1. Ti2Ta2In intermetallic in I4/mmm, No. 139: r2SCAN bulk modulus 137 GPa
2. Fe3Al8 intermetallic in C2/c, No. 15: r2SCAN bulk modulus 114 GPa
3. magnesium vanadium oxide (Mg3V2O8) in R-3m, No. 166: r2SCAN bulk modulus 126 GPa
4. titanium vanadium oxide (Ti2VO4) in C2/m, No. 12: r²SCAN+U bulk modulus 148 GPa
5. Hf2Sn in Pnma: r2SCAN bulk modulus 121 GPa
6. nickel arsenide (Ni7As) in Fm-3m, No. 225: r2SCAN bulk modulus 206 GPa
7. scandium beryllium arsenide (ScBe3As3) in R-3, No. 148: r²SCAN+rVV10 bulk modulus 83 GPa
8. Ag8Al intermetallic in I4/mmm, No. 139: r2SCAN bulk modulus 106 GPa
9. CaCu10Zn2 intermetallic in Fmmm, No. 69: r2SCAN bulk modulus 117 GPa
10. Ca6N3I2Cl in P-3m1, No. 164: r2SCAN bulk modulus 58 GPa
11. AlGe2Bi in I-42d, No. 122: r²SCAN+rVV10 bulk modulus 55 GPa
12. Ga4As3P in P-43m: r2SCAN bulk modulus 76 GPa
13. A15 PtNb3 in Pm-3n, No. 223: r2SCAN bulk modulus 216 GPa
14. melilite-type MgCa2Si2O7: r2SCAN bulk modulus 97 GPa; vs measured: bulk modulus = 93.5 GPa (powder, synchrotron X-ray diffraction)
15. Ba5As3O in I4/mcm, No. 140: r2SCAN bulk modulus 32 GPa
16. Al2Mo3GeSi3 in I4mm, No. 107: r²SCAN+rVV10 bulk modulus 192 GPa
17. potassium cerium selenide (K2Ce2Se5) in Cmce, No. 64: r²SCAN+rVV10 bulk modulus 39 GPa
18. yttrium titanium silicide (YTiSi) in P4/nmm, No. 129: r2SCAN bulk modulus 93 GPa
19. ThMn4Al8 intermetallic in I4/mmm, No. 139: r2SCAN bulk modulus 95 GPa
20. LaMgBi2 in P4/nmm: PBEsol bulk modulus 50 GPa
21. Zr2RuGa3 intermetallic in Cm, No. 8: r2SCAN bulk modulus 129 GPa
22. Au2BaGeSe4 in I222, No. 23: r²SCAN+rVV10 bulk modulus 34 GPa
23. LiNbO3-type InFeO3: r2SCAN bulk modulus 181 GPa
24. GaCuTeO6 in P42nm, No. 102: r²SCAN+U bulk modulus 202 GPa